Simulation summary

Crystal	Symmetry	System	Method	Remark	Result	experiment
M'-LuTaO4	P2/c	-0.75% biaxial strain in the (010) plane	DFT (r2SCAN)	-	photon energy at which the absorption coefficient reaches 10 μm⁻¹ 5.086 eV; reflectance at 589 nm 14.06 %; n(589 nm) 2.200; extinction coefficient at 589 nm 0.000; n(193 nm) 2.511; extinction coefficient at 193 nm 0.947	-
Ba2Sc3GaO8	#143	-	LDA+U	-	electron effective mass 0.48 m0	-
Ba2CuAg3O4	#12	-1.2% biaxial strain in the (001) plane	DFT (r2SCAN)	-	lattice parameter a 11.77 Å; b-axis lattice constant 5.857 Å; unit cell dimension c 5.756 Å; volumetric mass density 6.757 g/cm^3; avg. NN distance rNN 2.091 Å; minimum distance from Ba to its nearest neighbors 2.536 Å	-
FeCoPd4Ni10	#12	+0.5% uniaxial strain along [010]	DFT (r2SCAN)	-	cell volume per atom 12.0 Å³ per atom	-
Cu9Hg2Ge	#123	-	optB88-vdW	-	cell volume per atom 13.9 Å³ per atom	-
CoPt5Zn4	#123	+0.5% biaxial strain in the (001) plane	r2SCAN+rVV10	-	total magnetic moment per atom 0.25 μB/atom	-
FeMoS4Cl	P4/nmm	-	sX-LDA	-	total magnetic moment per atom 0.00 μB/atom	-
Pt3Fe3Cu2	#65	on the lattice of Ni3Fe3Cu2	hybrid DFT (HSE06)	-	calculated electronic band gap 0.00 eV	-
ZnSnO3	#127	-	DFT (LDA)	-	harmonic average of the effective mass of holes over crystal directions 1.446 m0	-
BSe	#166	at 4 GPa	rev-vdW-DF2	-	calculated electronic band gap 1.32 eV	-
ScZrP2	#123	-	DFT (r2SCAN)	-	volumetric mass density 4.421 g/cm^3; avg. NN distance rNN 2.646 Å	-
Ga7As4Sb3	#146	on the lattice of In7As4Sb3	DFT-PBEsol	-	c44 23.79 GPa; ν_VRH 0.027; polycrystalline longitudinal sound velocity 3.431 km s⁻¹; polycrystalline shear wave velocity 2.392 km s⁻¹; elastic-constant Debye temperature TD 246.8 K	-
NbRu4Al3	#141	-	DFT (r2SCAN)	-	formation energy per atom -0.75 eV per atom	-
CaTiGe2O7	#5	+0.5% biaxial strain in the (001) plane	DFT-PBEsol	-	strain energy per atom 0.249 meV per atom; average of the two in-plane principal stresses (tension taken as positive) 0.875 GPa	-
BaCd2P2	#164	+3% biaxial strain in the (11-20) plane, other dimensions held	PET-OMAD-S (machine-learned potential)	without LO-TO splitting	highest phonon wavenumber at q = 0 (without LO–TO splitting) 239 cm-1	unstrained BaCd2P2 (P-3m1): highest zone-centre phonon = 262 cm⁻¹ (powder, Raman)
Ba2SrCl6	#189	-	r2SCAN+D3(BJ)	-	electron effective mass 0.58 m0	-
CrGaF6	#143	-	vdW-DF2	-	total magnetic moment per atom 0.37 μB/atom	-
BaCdAsF	P4/nmm	-	r2SCAN+rVV10	doubtful: it includes the strain energy of another functional's geometry	formation energy per atom -2.12 eV per atom	-
LiIn5S4Se4	#111	-	DFT-PBEsol	-	c33 32.09 GPa; c44 19.09 GPa; ν_VRH 0.272; polycrystalline longitudinal sound velocity 3.241 km s⁻¹; polycrystalline shear wave velocity 1.815 km s⁻¹; elastic-constant Debye temperature TD 203.3 K	-
Au5Sn	#155	+3% biaxial strain in the (0001) plane	HISS+SOC	doubtful: the k-mesh, or the interpolation on it, may be too coarse	DOS within ~0.2 eV of EF 0.266 states/eV per atom	-
Sn2MnSe3S3	#8	+0.5% biaxial strain in the (001) plane	r2SCAN+rVV10	-	longest Se bond length in the first coordination shell 2.674 Å	-
Zr6FeZn5	#71	-	GAM	doubtful: it includes the strain energy of another functional's geometry	formation energy per atom -0.12 eV per atom	-
HfNb3Pt4Si4	Pm	-	DFT-PBEsol	-	formation energy per atom -0.93 eV per atom	-
Sc2S2Se	#160	-	PET-OMAD-S+D3(BJ) (machine-learned potential)	-	bulk modulus B 48 GPa	-
NbW	P4/mmm	-	DFT-PBEsol	-	cell volume per atom 16.4 Å³ per atom	-
Mg4Pt3In	P4/mmm	-	DFT (r2SCAN)	-	formation energy per atom -0.73 eV per atom	-
LiMnBi	P4/nmm	-	MACE-MPA-0 (machine-learned potential)	not the ground state	Voigt–Reuss–Hill shear modulus 5.47 GPa; VRH Young's modulus 15.29 GPa; c11 46.08 GPa; c12 5.97 GPa; c13 20.76 GPa; c33 40.78 GPa	-
LaAlC	#63	-	DFT-PBEsol	-	cell volume per atom 18.2 Å³ per atom	-
VGe2	P6222	+1.2% biaxial strain in the (11-20) plane	GAM	-	DOS within ~0.2 eV of EF 0.695 states/eV per atom; strain energy per atom 4.487 meV per atom; average of the two in-plane principal stresses (tension taken as positive) 4.763 GPa	-
Ta6GaAl	P-6m2	-	DFT-PBEsol	-	cell volume per atom 17.1 Å³ per atom	-
CsNaBr2	P4/nmm	-1.5% biaxial strain in the (001) plane	hybrid DFT (HSE06)	-	cell volume per atom 38.6 Å³ per atom	-
Ta8Ge	I4/mmm	-	DFT (r2SCAN)	doubtful: the cell is unstable against strain in DFT	c11 210.6 GPa; c12 241.1 GPa; c13 155.9 GPa; c33 282.1 GPa; c44 88.69 GPa	-